Compound & Space group & Case & Method & Calculated smallest direct gap [eV] & lab value \\
\hline
GaAl2N3 & P63mc & - & HSE06@PBE & 4.564 & GaAl2N3 (alloy, P63mc): band gap 4.87 eV (film, optical transmittance and reflectance) \\
GaLaSrO$_4$ & I4mm, #107 & (110) in-plane biaxial strain of -0.75% & DFT-PBEsol & 3.477 & - \\
Zn$_2$CdMgS$_4$ & Amm2, #38 & - & TPSS & 2.074 & - \\
perovskite MgGeO$_3$ & Pnma, #62 & uniaxially strained by -3% along [001] & DFT-PBEsol & 3.289 & unstrained MgGeO3 (Pbca): optical gap 5.68 eV (polycrystal, 295 K, diffuse reflectance) \\